Calculated properties

Crystal & Symmetry & System & Method & Remark & Result & observed \\
\hline
inverse Heusler Fe2CoSi & F-43m & - & GGA-PBEsol & - & electronic DOS in a window of about ±0.4 eV centered on the Fermi energy 0.596 states/eV per atom; spin polarization near EF 4.42 %; maximum site-projected spin moment 2.578 μ_B; magneto-crystalline anisotropy energy per atom (positive values indicate an easy axis) 0.000 meV per atom; Ku 0.000 MJ/m³; orbital part of the moment on the most strongly magnetic element 0.030 μ_B & - \\
Cr2AlC & R3m, rhombohedral & - & vdW-DF2 & - & electronic DOS in a window of about ±0.4 eV centered on the Fermi energy 0.868 states/eV per atom & - \\
RuCo2NiAl4 & P4/mmm, tetragonal & neutral vacant Ru site (VRu), 32-atom host supercell & GGA-PBEsol & - & electronic DOS in a window of about ±0.4 eV centered on the Fermi energy 0.533 states/eV per atom & - \\
TiCuAl6 & P4/mmm, tetragonal & neutral antisite Ti on the Cu sublattice (TiCu), 32-atom host supercell & r²SCAN & - & electronic DOS in a window of about ±0.4 eV centered on the Fermi energy 0.467 states/eV per atom & - \\
Sc5Ge3 & P63/mcm, hexagonal & - & r2SCAN+D3(BJ) & - & electronic DOS in a window of about ±0.4 eV centered on the Fermi energy 0.567 states/eV per atom & - \\
YMn2Si2 & I4/mmm & - & optB86b-vdW+SOC & - & electronic DOS in a window of about ±0.4 eV centered on the Fermi energy 0.632 states/eV per atom; maximum site-projected spin moment 1.747 μ_B; largest orbital moment magnitude on any atom 0.030 μ_B & ordered moment = 2.4 μB (for Mn, 80 K, neutron powder diffraction) \\
TaV2 Laves phase & Fd-3m, cubic & - & MS-B86bl & - & electronic DOS in a window of about ±0.4 eV centered on the Fermi energy 1.336 states/eV per atom & - \\
Sr6Zn5Al & P2/m, monoclinic & - & optB88-vdW & - & electronic DOS in a window of about ±0.4 eV centered on the Fermi energy 0.690 states/eV per atom & - \\
AlB2-type ZrB2 & - & - & r²SCAN & - & electronic DOS in a window of about ±0.4 eV centered on the Fermi energy 0.104 states/eV per atom & - \\
Y2Pt4InGa3 & P-4m2, tetragonal & neutral vacant Ga site (VGa) (5-fold site), 30-atom host supercell & HSE & - & electronic DOS in a window of about ±0.4 eV centered on the Fermi energy 0.378 states/eV per atom & - \\
γ-TiAl & P4/mmm, tetragonal & Hg substitutional on Al (HgAl), site fraction 1/16 & HSE & - & electronic DOS in a window of about ±0.4 eV centered on the Fermi energy 0.583 states/eV per atom & - \\
TiIrSi & P31m, trigonal & neutral vacant Si site (VSi) (next to 6 Ir and 3 Ti), 27-atom host supercell & HSE & doubtful: the average over energy may be far from the value at the Fermi level itself, and can even change the other way & electronic DOS in a window of about ±0.4 eV centered on the Fermi energy 0.412 states/eV per atom & - \\
LaYSi2 & Amm2, orthorhombic & - & rMS-RPBEl & - & electronic DOS in a window of about ±0.4 eV centered on the Fermi energy 0.629 states/eV per atom & - \\
YScRhNi & F-43m, cubic & - & rev-vdW-DF2 & - & electronic DOS in a window of about ±0.4 eV centered on the Fermi energy 0.629 states/eV per atom & - \\
Ba4SrGaAl5 & P-6m2 & neutral Ba vacancy (14-fold site), 33-atom cell & DFT-LDA & - & electronic DOS in a window of about ±0.4 eV centered on the Fermi energy 0.743 states/eV per atom & - \\
MgTi2O4 & I41/amd, tetragonal & Mn substitutional on Ti (MnTi), site fraction 1/8 & GGA-PBEsol & - & electronic DOS in a window of about ±0.4 eV centered on the Fermi energy 0.507 states/eV per atom; spin polarization near EF -12.11 %; net μ_spin per cell 3.016 μ_B; maximum site-projected spin moment 4.028 μ_B & - \\
AuAg4Ga & Amm2, orthorhombic & neutral antisite Au on the Ga sublattice (AuGa), 36-atom host supercell & GGA-PBEsol & - & electronic DOS in a window of about ±0.4 eV centered on the Fermi energy 0.269 states/eV per atom & - \\
In5Ga2As2Sb5 & R3m, rhombohedral & neutral vacant In site (VIn) (site 4 of 5), 42-atom host supercell & GGA-PBEsol & doubtful: it relaxed to a cell whose proportions differ from the given one's by over 8% & electronic DOS in a window of about ±0.4 eV centered on the Fermi energy 0.219 states/eV per atom & - \\
AgAuIn2Sn2 & P-4m2 & - & GGA-PBEsol & doubtful & electronic DOS in a window of about ±0.4 eV centered on the Fermi energy 0.355 states/eV per atom & - \\
Mg14AgIn & P4/mmm, tetragonal & neutral vacant Mg site (VMg) (site 2 of 5), 32-atom host supercell & r²SCAN & - & electronic DOS in a window of about ±0.4 eV centered on the Fermi energy 0.414 states/eV per atom & - \\
NiSi2 & I4/mmm, tetragonal & Al substitutional on Ni (AlNi), doped at 1 in 8, biaxially strained by -0.75% in the (001) plane & DFT-LDA & - & electronic DOS in a window of about ±0.4 eV centered on the Fermi energy 0.302 states/eV per atom & - \\
Ti3RuPd4 & P4/mmm & neutral O interstitial, 32-atom cell & HSE & - & electronic DOS in a window of about ±0.4 eV centered on the Fermi energy 0.348 states/eV per atom & - \\
La2Ni4AgP3 & P-4m2 & neutral Ni interstitial, 30-atom cell & BLYP & - & electronic DOS in a window of about ±0.4 eV centered on the Fermi energy 0.534 states/eV per atom & - \\
Au3AgSn3 & R-3, rhombohedral & - & vdW-DF3-opt1 & - & electronic DOS in a window of about ±0.4 eV centered on the Fermi energy 0.357 states/eV per atom & - \\